Simulation summary

Within HSE06 hybrid DFT, orthorhombic Sr₂PtZn₇ (space group C222) (remark: doubtful) is found to have a mean density of states in a window of roughly ±0.4 eV centred on EF of 0.371 states/eV per atom. Within HSE06 hybrid DFT, a neutral Sn vacancy (6-fold site) in rhombohedral Pt₃Sn₄ (space group R3̄m) (28-atom cell) is found to have a mean density of states in a window of roughly ±0.4 eV centred on EF of 0.294 states/eV per atom. monoclinic Ag₂CdSiS₃Se (space group Cm) was studied in HSE06 hybrid DFT, where its cell length a equals 8.012 Å, its unit-cell parameter b equals 7.903 Å, its length of lattice vector c equals 7.094 Å, its theoretical density equals 4.736 g/cm3, its average nearest-neighbor distance equals 2.315 Å and its angle between the a and c axes of the conventional cell equals 123.9 °. Within r2SCAN+SOC, the (010) surface of PtAu4Ag (space group Cmc21) (14.8 Å film) is found to have a mean density of states in a window of roughly ±0.2 eV centred on EF of 0.359 states/eV per atom. Al substituting for Hg (site 2 of 2) in Hg2GeTe4 (space group I-4) (1 in 10) was studied in HSE06 hybrid DFT, where its calculated width of the largest electronic gap close to EF equals 0.769 eV and its calculated energy separation between the highest filled and lowest empty states equals 0.000 eV. In the lab, undoped Hg2GeTe4 (I-4) shows a band gap of 0.4 eV (polycrystal, Goldsmid-Sharp estimate from the measured Seebeck maximum). Within DFT (PBEsol), a neutral Ga-on-Mn antisite defect in orthorhombic MnAu₂Ga (space group Pmmm) (32-atom cell, from the pure elements) is found to have a ΔEf of -0.09 eV. A (100)-oriented surface of tetragonal Zr₆C₂N (space group P4₂/mnm) (10.8 Å film) was studied in HSE06 hybrid DFT, where its workfunction equals 2.83 eV. A neutral N interstitial in ZrAsS (space group C2/m) (30-atom cell, from the pure elements) was studied in DFT (PBEsol), where its ΔEf equals 0.90 eV. orthorhombic La₂Pt₃SnSi₄ (space group C222) was studied in mBEEF, where its mean density of states in a window of roughly ±0.4 eV centred on EF equals 0.291 states/eV per atom. Within DFT (PBEsol), Ba5GaSi2 (space group I4/mcm) is found to have a mean density of states in a window of roughly ±0.4 eV centred on EF of 0.904 states/eV per atom. A (101̄1)-oriented surface of trigonal Mg₂YAs₂ (space group P3̄m1) (13.1 Å film) was studied in optB88-vdW, where its mean density of states in a window of roughly ±0.2 eV centred on EF equals 0.391 states/eV per atom. Within r2SCAN meta-GGA, tetragonal Nb₁₄WMn (space group P4/mmm) is found to have a mean density of states in a window of roughly ±0.4 eV centred on EF of 1.169 states/eV per atom. Within HSE06 hybrid DFT, a (11-20) film of GdB2 (about 8 Å thick, with Y for the outermost Gd) is found to have a total magnetic moment per atom of 1.44 μ_B/atom. Within DFT (PBEsol), a (010)-oriented surface of orthorhombic Ta₅Mo (space group Cmmm) (20.8 Å film) is found to have a calculated energy gap of 0.00 eV. A (100)-oriented surface of tetragonal NaLiSeO₄ (space group I4̄) (13.2 Å film) was studied in HSEsol, where its EA equals 2.96 eV. A sheet of GaAlSeS (space group P3m1) (4 layers) was studied in DFT-LDA, where its calculated energy gap equals 0.74 eV. A (112̄0)-oriented surface of rhombohedral CuSiAsS (space group R3m) (5.6 Å film) was studied in v2-sregTM, where its workfunction equals 5.30 eV. Within r2SCAN meta-GGA, tetragonal AgCuAlInTe₄ (space group I4̄) is found to have a θD^el of 199.4 K. Within BLYP, a (112̄0)-oriented surface of trigonal MgYNi₂Si₂ (space group P3̄m1) (8.1 Å film) (remark: doubtful: it includes the strain energy of another functional's geometry) is found to have a surface formation energy of 1.17 J/m². Within DFT (PBEsol), tetragonal Hf₃Sc₃Ru₄Ga₂ (space group I4/mmm) is found to have an incompressibility of 151 GPa. Within HSE06 hybrid DFT, a (010)-oriented film of LaPTe (about 8 Å thick (on the ordered crystal's own axes), with Se for the outermost Te) is found to have an EA of 3.87 eV. Within HISS, the (001) surface of VW5Mo6 (space group Immm) (19.9 Å film) (remark: doubtful: it includes the strain energy of another functional's geometry) is found to have a surface formation energy of 3.78 J/m². trigonal NbMoN (space group P3m1) was studied in WC, where its mean density of states in a window of roughly ±0.2 eV centred on EF equals 0.645 states/eV per atom and its average electron speed at the Fermi level equals 5.484 10⁵ m/s. Cu at the Pd position (site 3 of 3) in tetragonal Sr₂Pd₄Ge₃Si (space group P4̄m2) (1 in 16) was studied in HSE06 hybrid DFT (remark: doubtful: it includes the strain energy of another functional's geometry), where its substitutional energy equals 1.11 eV. The (100) surface of TaRhNiCu (space group I-4m2) (3.8 Å film) was studied in r2SCAN meta-GGA, where its surface formation energy equals 2.62 J/m². Within DFT (PBEsol), a (110)-oriented surface of tetragonal TaWMo₂ (space group P4/mmm) (4.5 Å film) is found to have a workfunction of 4.55 eV. Within mTASK, the (100) surface of CaMg5La2 (space group I4/mmm) (12.4 Å film) is found to have a mean density of states in a window of roughly ±0.2 eV centred on EF of 0.578 states/eV per atom. Within HSE06 hybrid DFT, RhCo2 (space group P4/nmm) (remark: doubtful: it includes the strain energy of another functional's geometry) is found to have a formation energy per atom of -0.09 eV atom⁻¹. A (100)-oriented surface of orthorhombic MgZr₃ (space group Pmmn) (10.3 Å film) was studied in MS-B86bl, where its workfunction equals 3.92 eV. Ge at the As position (site 3 of 3) in triclinic Ga₈P₅As₃ (space group P1) (1 in 6) was studied in r2SCAN meta-GGA, where its cell length a equals 3.884 Å, its unit-cell parameter b equals 8.788 Å, its length of lattice vector c equals 10.36 Å, its average nearest-neighbor distance at the 4-coordinate dopant site equals 2.423 Å and its per-atom volume change ΔV/V0 equals 0.057 %. Within r2SCAN meta-GGA, As at the C position (site 2 of 7) in monoclinic Sn₂Si₆C₇Ge (space group Cm) (1 in 14) is found to have a cell length a of 22.80 Å, a unit-cell parameter b of 3.308 Å, a length of lattice vector c of 5.878 Å, an average nearest-neighbor distance at the 4-coordinate dopant site of 2.359 Å and a per-atom volume change ΔV/V0 of 4.712 %. Within HSE06 hybrid DFT, monoclinic RbNaPtAs₂ (space group C2/c) is found to have a calculated width of the largest electronic gap close to EF of 1.097 eV and a calculated energy separation between the highest filled and lowest empty states of 1.097 eV.